Task: estimate the HSE06 result for MgIrGe (1 0 0) in P4/nmm (film thickness 12.2 Å).
Answer: calculated electronic band gap 0.0 eV

Task: estimate the LDA result for YAlCO (11-20) in P6<sub>3</sub>mc (film thickness 8.6 Å).
Answer: calculated electronic band gap 1.2 eV

Task: estimate the HSE06 result for Zr<sub>2</sub>ZnIn in Pmmm.
Answer: calculated electronic band gap 0.0 eV

Task: estimate the HSE06 result for LiYS<sub>2</sub> (0 0 1) in I4<sub>1</sub>/amd (film thickness 11.0 Å).
Answer: calculated electronic band gap 2.7 eV

In experiments on SrZnO2 (Pnma), the band gap is 3.95 eV (nanostructure, optical absorption edge).
Q: What does HSE06 give for the (010) surface of SrZnO2 in Pnma (5.0 Å film)?
A: The calculated electronic band gap is 2.5 eV.

Task: estimate the HSE06 result for Mg<sub>3</sub>La<sub>2</sub>Zn<sub>3</sub> (11-20) in R3m (film thickness 7.5 Å).
Answer: calculated electronic band gap 0.0 eV

Q: What does TM give for Ca<sub>2</sub>Au<sub>2</sub>Cu (1 0 0) in Immm (film thickness 8.4 Å)?
A: The calculated electronic band gap is 0.0 eV.

Task: estimate the HSE12s result for a slab model of the (110) surface of Sc<sub>4</sub>RhGa<sub>3</sub> (thickness t ≈ 9 Å).
Answer: calculated electronic band gap 0.0 eV

Task: estimate the r2SCAN result for a (0001) film of Co2Se3 (about 10 Å thick, with Cr for the outermost Co).
Answer: calculated electronic band gap 0.0 eV

Q: What does r2SCAN give for InGa<sub>2</sub>As<sub>3</sub> (1 1 0) in C222<sub>1</sub> (film thickness 11.0 Å)?
A: The calculated electronic band gap is 1.1 eV.

Q: What does HISS+SOC give for Sc<sub>2</sub>BiS in C2/m?
A: The calculated electronic band gap is 0.0 eV.

Q: What does HSE06 give for the (100) surface of Ir2PdSi2 in P4/mbm (14.0 Å film)?
A: The calculated electronic band gap is 0.0 eV.

Q: What does HSE06 give for MgYAu<sub>2</sub> in P6<sub>3</sub>/mmc?
A: The calculated electronic band gap is 0.0 eV.

As measured, Bi2OS2 (P4/nmm) has an optical gap of 0.99 eV (from a Tauc plot that assumes a direct transition, at an unstated temperature, by diffuse reflectance, on a powder).
Q: What does HSE06+D3 give for Bi<sub>2</sub>OS<sub>2</sub> in C2/m?
A: The calculated electronic band gap is 2.1 eV.

Q: What does WC give for a (010) film of TiPt2 (about 8 Å thick, with Ag for the outermost Pt)?
A: The calculated electronic band gap is 0.0 eV.

Q: What does r2SCAN give for Lu<sub>2</sub>Zr<sub>2</sub>O<sub>7</sub> (1 1 0) in C2/m (film thickness 10.9 Å)?
A: The calculated electronic band gap is 4.0 eV.